We ran HSE06@PBE on GeHf₂O₆ in C222, No. 21 (at 1 GPa) and found that its computed E_g (direct) is 6.235 eV.

We ran DFT-LDA on Hg2SSe in R3m and found that its heat of formation is -0.25 eV per atom.

We ran MACE-MPA-0 (machine-learned potential) on Pt5CoSi2Ge in Pm and found that its heat of formation is -0.51 eV per atom.

When In₂LiGe in F4̄3m, No. 216 is calculated with DFT (PBE), the mean atomic volume is 22.7 Å^3/atom.

When Sn₂OF₂ in C2/m, No. 12 (-1% biaxial strain in the (001) plane) is calculated with DFT-LDA (remark: doubtful: the k-points may have missed a band edge, or a crossing of bands), the direction-averaged hole mass m_h (harmonic mean) is 0.668 mₑ.

We ran DFT (PBEsol) on CaPbTi₂O₆ in Pmm2, No. 25 and found that its unit cell dimension a is 3.744 angstrom, its unit-cell parameter b is 7.571 angstrom, its D_calc is 5.756 g/cm³ and its avg. NN distance r_NN is 1.959 angstrom.

We ran DFT-LDA on In₂GaAs₃ in P6₃mc, No. 186 (-0.5% biaxial strain in the (0001) plane) and found that its mean atomic volume is 25.6 Å^3/atom.

We ran r2SCAN meta-GGA on In6PAs5 in Pm (remark: doubtful: the gap is so narrow that the bands may be inverted) and found that its electron effective mass m* is 0.02 mₑ.

In the lab, SrFeO2 (P4/mmm) shows an ordered moment of 3.6 μB (for Fe, at 10 K, by neutron diffraction, on a powder). We ran WC on SrFeO₂ in P4/mmm, No. 123 and found that its density of states within about 0.2 eV of the Fermi energy is 0.482 states/eV per atom, its average band velocity magnitude at E_F is 3.571 10⁵ m/s, its spin polarisation of the electronic states near the Fermi level is -59.14 % and its largest atomic spin magnetic moment is 2.621 Bohr magnetons.

In experiments on unstrained BP (F-43m), the volume is 11.77 Å³/atom (diffraction). When zinc-blende boron phosphide in F4̄3m, No. 216 (-2.4% biaxial strain in the (110) plane) is calculated with DFT (PBEsol), the mean atomic volume is 11.1 Å^3/atom.

When Sc₃GaN₄ in R3̄m, No. 166 is calculated with DFT-LDA, the computed E_g (direct) is 1.006 eV.

In the lab, Mg0.25Zn0.75O (alloy, wurtzite, P63mc) shows a band gap of 3.8 eV (film, 300 K, optical absorption). When MgZn₃O₄ in P3m1, No. 156 (+1.6% biaxial strain in the (0001) plane) is calculated with HSE06@PBE, the computed E_g (direct) is 2.987 eV.

We ran GW (G0W0 from PBE) on perovskite-type rubidium niobate in Amm2, No. 38 (+2.4% uniaxial strain along [001], other dimensions held) and found that its computed E_g (direct) is 4.627 eV.

We ran DFT (PBE) on Hf₂TaNbC₄ in I4/mmm, No. 139 and found that its D_calc is 11.91 g/cm³, its avg. NN distance r_NN is 2.258 angstrom, its unit cell dimension a is 4.556 angstrom and its lattice parameter c is 18.25 angstrom.

When ReSnS₂Te₂ in Imm2, No. 44 (-0.5% biaxial strain in the (100) plane) is calculated with PET-OMat-S (machine-learned potential), the mean atomic volume is 28.4 Å^3/atom.

We ran r2SCAN meta-GGA on KBiHf₂O₆ in P4/mmm, No. 123 and found that its D_calc is 8.526 g/cm³, its avg. NN distance r_NN is 2.201 angstrom, its unit cell dimension a is 4.085 angstrom, its lattice parameter c is 8.183 angstrom and its ⟨d⟩ from the Bi site to its 12 NNs is 2.777 angstrom.

We ran PET-OMat-S (machine-learned potential) on HfZr₃O₈ in Immm, No. 71 and found that its lowest optical phonon frequency at Γ (imaginary shown as negative) is 47.93 cm^-1.

When CdCuAl₄O₈ in F4̄3m, No. 216 (+2% biaxial strain in the (001) plane) is calculated with DFT (PBE), the mean atomic volume is 10.4 Å^3/atom.

In the lab, In2S3 (R-3c) shows a volume of 21.83 Å³/atom (diffraction). When In₂S₃ (indium sulfide) in R3̄, No. 148 is calculated with PET-OMat-S (machine-learned potential), the mean atomic volume is 23.9 Å^3/atom.

Measurements on Nb2O5 (phase not stated) find a band gap of 3.4 eV (n-type). When Nb₂O₅ (niobium pentoxide) in Cmmm, No. 65 is calculated with PBE0@PBE, the computed E_g is 4.10 eV.

When Ga₂CS in R3m, No. 160 is calculated with DFT (PBEsol), the computed E_g (direct) is 1.129 eV.

When HfNbC₂ in Fd3̄m, No. 227 is calculated with DFT-LDA, the density of states within about 0.4 eV of the Fermi energy is 0.303 states/eV per atom and the total energy with respect to the R3̄m-ordered phase is -0.467 meV/atom.

We ran DFT (PBE) on Ti₂Ni₂InP in R3m, No. 160 and found that its bulk modulus is 134 GPa.

When CrMnTe₂ in Pnnm, No. 58 (-0.75% biaxial strain in the (001) plane) is calculated with DFT-LDA, the distance from tellurium to the furthest atom in its first coordination sphere is 2.663 angstrom and the lattice strain perpendicular to the (001) planes is 0.614 %.